Calculated properties

With r²SCAN, we obtain for the (100) surface of perovskite-type CdGeO₃ a surface energy σ of 1.1 J m-2. With DD-r2SCANH with spin-orbit coupling, we obtain for TaIrSn (F-43m) a calculated band gap Eg of 1.4 eV. When it is measured, the optical gap is 2.4 eV (diffuse reflectance). Calculations on monoclinic TaDyO₄ (C2/c) with HSE (remark: 4f levels left out) yield a calculated band gap Eg of 5.7 eV. Calculations on hexagonal SnCu₃ (P6₃/mmc) with r2SCAN+rVV10 yield a cell volume per atom of 14 Å³ per atom. Experiment gives SnCu3 (Cmcm) a volume of 14.29 Å³/atom (293 K, diffraction). Calculations on the (0001) surface of Sc2ZrTlP2S2 (R-3m) with r²SCAN yield a surface energy σ of 0.2 J m-2. With HSE, we obtain for tetragonal AlGaFeSe₄ (I4̄) a calculated direct band gap of 2.77 eV and a calculated band gap with SOC of 2.63 eV. With r²SCAN, we obtain for the (110) surface of cubic InPdNiMg (F4̄3m) (ISPIN = 1) a surface energy σ of 1.2 J m-2. Calculations on MoPt3 (C2/m) with GGA-PBEsol yield a magnetic moment per atom of 0.0 μB/atom.